Calculated properties

Compound	Symmetry	Case	measured	Method	Remark	Result
Ga2GeTe4	C2/m, monoclinic	-	-	HSE06	-	calculated band gap 0.00 eV
Al2O3 (aluminium oxide)	R-3, rhombohedral	-	Al2O3 (corundum, R-3c): highest zone-centre phonon = 751 cm⁻¹ (ceramic, Raman backscattering)	GGA-PBEsol	without LO-TO splitting	highest zone-center phonon frequency 728 cm⁻¹
NbRu3	I4/mmm, tetragonal	-	-	r²SCAN	-	resistivity times mean free path, ρλ (in the basal plane) 5.684 10⁻¹⁶ Ω m²; resistivity times mean free path, ρλ (along c) 5.423 10⁻¹⁶ Ω m²; energy relative to the P63/mmc structure 50.32 meV/atom
CsCdGaCl6	P312, trigonal	in the unit cell of CsPbGaCl6	-	r²SCAN	-	calculated smallest direct gap 3.697 eV
Mn3Co4Zn	R-3m	-	-	GGA-PBEsol	-	elastic constant C13 121.3 GPa; elastic constant C33 431.0 GPa; elastic constant C44 86.60 GPa; largest spin moment on one atom 2.417 μB; Poisson's ratio (Hill average) 0.309; longitudinal speed of sound in a polycrystal 6.392 km/s
Zn2ScIn3O8	R-3m, rhombohedral	-	-	GGA-PBEsol	-	static dielectric constant 12.8
BeMg3SeTe3	Cm, monoclinic	-	-	r²SCAN	-	mean distance from the Mg site to its 4 nearest neighbours 2.726 Å
Cu2ZnPbS4	I-42m, tetragonal	-	-	PET-OMAD-S (machine-learned potential)	-	volume 20.1 Å³ per atom
Na2LiIrBr6	P-3m1, trigonal	-	-	HSE06	doubtful: it includes the strain energy of another functional's geometry	formation energy -1.19 eV per atom
Co4Pt	Immm, orthorhombic	-	-	GGA-PBEsol	-	density of states within about 0.2 eV of the Fermi level 1.073 states/eV per atom; spin polarisation near the Fermi level -67.14 %; shear modulus (Hill average) 113.4 GPa; Young's modulus (Hill average) 294.7 GPa; largest spin moment on one atom 1.736 μB; Poisson's ratio (Hill average) 0.299
1T-hafnium(IV) selenide	P-3m1, trigonal	-	-	r2SCAN+rVV10	-	volume 25.2 Å³ per atom
Gd2Ni2GeSi	P-6m2	-	-	r²SCAN	-	lowest optical phonon at the zone centre (negative if imaginary) 73.23 cm⁻¹
MgRh2In	Fm-3m, cubic	-	-	r²SCAN	-	resistivity at 300 K 3.8 μΩ cm
YAsTe	P4/nmm, tetragonal	in the unit cell of ScAsTe	-	HSE06	without LO-TO splitting	highest zone-center phonon frequency 234 cm⁻¹
V2HfWS8	Pmm2, orthorhombic	-	-	HSE06+D3(BJ)	-	calculated band gap 0.00 eV
LaZnSi	P-6m2, hexagonal	+1% (0001) biaxial strain	-	HSE06	-	calculated band gap 0.00 eV